Calculated properties

As measured, SiC (P63mc) has a volume of 10.36 Å³/atom (6-layer polytype, diffraction). With PBEsol, we obtain for 6H-SiC [P6$_3$mc] (started as P63mc (form 2)) a cell volume per atom of 10.4 Å3/atom.

In experiments on Al0.8Ga0.2Sb (alloy, F-43m), the band gap is 1.49 eV (300 K, cast ingot, p-type 8.6e17 to 2.8e18 cm-3, optical). Calculations on orthorhombic GaAl$_4$Sb$_5$ [Imm2] with HSE06@PBE yield a calculated bandgap energy of 1.51 eV.

Calculations on cubic Gd$_3$Pt$_4$Ge$_4$ [I$\bar{4}$3m] with PBE+U yield a maximum local spin moment of 6.970 Bohr magnetons.

Calculations on Ba3Si6N4O9 [P3] (+3% biaxial strain in the (0001) plane) with SevenNet-l3i5 (machine-learned potential) yield a cell volume per atom of 15.1 Å3/atom.

With AM05, we obtain for CsCl-type LiAu [Pm-3m] (+4.5% shear strain between [001] and [110]) a calculated bandgap energy of 0.00 eV.

With PBE, we obtain for a 2D slab of PbO (+1.5% biaxial strain in its plane) an EA of 1.76 eV.

With PBEsol, we obtain for a 2D slab of TiS$_2$ an a of 3.352 angstrom, an avg. NN distance r$_{NN}$ of 2.403 angstrom and a thickness t measured between outermost atomic centres of 2.848 angstrom.

Calculations on hexagonal Al$_2$AgCu [P$\bar{6}$m2] with EAM (force field) (remark: doubtful: it relaxed to a cell whose proportions differ from the given one's by over 8%) yield a B$_0$ of 106 GPa.

In experiments on CdS (F-43m), the highest zone-centre phonon is 246 cm⁻¹ (film, 4.1 nm, 100 K, in situ resonant Raman). With MACE-MPA-0 (machine-learned potential), we obtain for zinc-blende CdS (remark: without LO-TO splitting) a highest optical phonon frequency at Γ of 207 cm-1.

Calculations on tetragonal AgAuMn$_2$As$_2$ [P$\bar{4}$m2] (on the lattice of AgCuMn2As2) with PBEsol yield a D(E) averaged from about 0.2 eV below to about 0.2 eV above E$_F$ of 0.518 states/eV per atom, a spin polarization P close to the Fermi level of -25.03 % and a maximum local spin moment of 3.172 Bohr magnetons.

Calculations on tetragonal HfMoN$_2$ [P4/mmm] with AM05 yield a D(E) averaged from about 0.2 eV below to about 0.2 eV above E$_F$ of 0.604 states/eV per atom and a mean Fermi velocity ⟨v$_F$⟩ of 5.133 10⁵ m/s.

Calculations on cubic NiMn$_2$Se$_4$ [Fd$\bar{3}$m] (-0.75% uniaxial strain along [001]) with PBE (remark: doubtful) yield a D(E) averaged from about 0.4 eV below to about 0.4 eV above E$_F$ of 0.560 states/eV per atom, a spin polarization P close to the Fermi level of 20.33 %, a maximum local spin moment of 3.175 Bohr magnetons, an elastic strain energy of 0.267 meV atom⁻¹ and a stress along the uniaxial loading direction (positive for tension) of -0.561 GPa.

Calculations on monoclinic Pt$_3$PdGe$_2$Si$_2$ [Pm] (+1.6% uniaxial strain along [100]) with r²SCAN yield a D(E) averaged from about 0.2 eV below to about 0.2 eV above E$_F$ of 0.239 states/eV per atom, an elastic strain energy of 1.960 meV atom⁻¹ and a stress along the uniaxial loading direction (positive for tension) of 2.578 GPa.

With PBE, we obtain for tetragonal Sr$_2$TiHfO$_6$ [P4/mmm] (at 6 GPa) an a of 4.009 angstrom, a c of 7.953 angstrom, a density ρ of 6.464 g/cm3, an avg. NN distance r$_{NN}$ of 2.126 angstrom, a d$_{min}$(Sr–first shell) of 2.758 angstrom and a maximum distance from Sr to its first-shell neighbors of 2.891 angstrom.

With r²SCAN, we obtain for monoclinic InGaSe$_3$ [C2/m] an a of 16.55 angstrom, a b-axis lattice constant of 4.001 angstrom, a c of 7.756 angstrom, a density ρ of 5.595 g/cm3, an avg. NN distance r$_{NN}$ of 2.562 angstrom and an angle β between the conventional lattice vectors a and c of 103.1 degrees.

With LDA, we obtain for cubic Na$_3$Hg [Fm$\bar{3}$m] a frequency of the lowest Γ-point optical mode (negative values denote imaginary frequencies) of 94.64 cm-1.

Calculations on orthorhombic Sc$_2$InAl$_2$N$_5$ [Immm] with PW91 yield an effective mass of electrons of 0.64 m_e.

Calculations on rhombohedral La$_2$PtGeO$_6$ [R$\bar{3}$] with PBEsol yield a D(E) averaged from about 0.2 eV below to about 0.2 eV above E$_F$ of 0.448 states/eV per atom.

With PET-OMat-S (machine-learned potential), we obtain for rhombohedral Cu$_2$SSe [R$\bar{3}$m] an arithmetic mean of the Voigt and Reuss shear moduli of 36.63 GPa, a Young's modulus (Voigt–Reuss–Hill average) of 97.48 GPa, a maximum zone-centre phonon frequency ω$_{max}$ of the modelled cell of 263.5 cm-1, a Poisson's ratio (Hill) of 0.331, a polycrystalline P-wave velocity of 4.780 km/s and a polycrystalline transverse sound velocity of 2.404 km/s.

With SevenNet-0 (machine-learned potential), we obtain for tetragonal HfTaO$_4$ [P$\bar{4}$m2] an arithmetic mean of the Voigt and Reuss shear moduli of 54.05 GPa, a Young's modulus (Voigt–Reuss–Hill average) of 147.2 GPa, an elastic stiffness c11 of 292.4 GPa, an elastic stiffness c12 of 222.4 GPa, an elastic stiffness c13 of 89.28 GPa and an elastic stiffness c33 of 253.4 GPa.

With PBEsol, we obtain for K2Ag2SeTe [P4mm] (+1% biaxial strain in the (001) plane) a strain perpendicular to the (001) plane of -0.962 %.

Experimentally, HgSe (F-43m) has a volume of 28.15 Å³/atom (diffraction). With SevenNet-l3i5 (machine-learned potential), we obtain for cinnabar-phase HgSe a cell volume per atom of 25.3 Å3/atom.

As measured, AlGa3N4 (alloy, P63mc) has a band gap of 3.95 eV (film, 106 nm, 300 K, spectroscopic ellipsometry). Calculations on trigonal AlGa$_3$N$_4$ [P3m1] (-0.75% uniaxial strain along [11-20]) with HSE06@PBE yield a calculated E$_g$^dir of 3.639 eV.

With PBE, we obtain for trigonal MgZn$_5$O$_6$ [P31m] (-2.25% biaxial strain in the (0001) plane) a hole effective mass (harmonic mean over directions) of 0.596 m_e, an elastic strain energy of 8.552 meV atom⁻¹ and a mean in-plane normal stress in the tension-positive convention of -4.875 GPa.

With PET-OMAD-S (machine-learned potential), we obtain for rhombohedral W$_3$Mo$_4$ [R3m] a formation energy from the elements of 0.00 eV/atom.

As measured, AlAs (zincblende, F-43m) has a density of 3.76 g/cm³. With PBEsol, we obtain for wurtzite AlAs [P6$_3$mc] a density ρ of 3.685 g/cm3, an a of 4.011 angstrom, a c of 6.591 angstrom and a mean distance between the aluminum site and the 4 closest atoms of 2.461 angstrom.

With r²SCAN, we obtain for a sheet of Bi2GaSbTe6 (remark: doubtful) an effective mass of electrons of 0.51 m_e.

Experimentally, InGaP2 (alloy, F-43m) has an electron mass of 0.092 m_e (film, optically detected cyclotron resonance). With PBE, we obtain for CuAu-ordered InGaP$_2$ an effective mass of electrons of 0.07 m_e.

With PBE, we obtain for tetragonal Sr$_2$IrO$_4$ [I4/mmm] (at 3 GPa) a D(E) averaged from about 0.2 eV below to about 0.2 eV above E$_F$ of 0.536 states/eV per atom.

With r²SCAN, we obtain for purple plague (AuAl$_2$) (remark: without LO-TO splitting) a highest optical phonon frequency at Γ of 264 cm-1.

Calculations on cubic perovskite CaMoO$_3$ [Pm$\bar{3}$m] (at 6 GPa) with PBE yield a frequency of the lowest Γ-point optical mode (negative values denote imaginary frequencies) of -43.00 cm-1.

Calculations on orthorhombic Li$_3$Ag$_3$Sn$_2$ [Pmm2] with PET-OMAD-S (machine-learned potential) yield a cell volume per atom of 17.3 Å3/atom.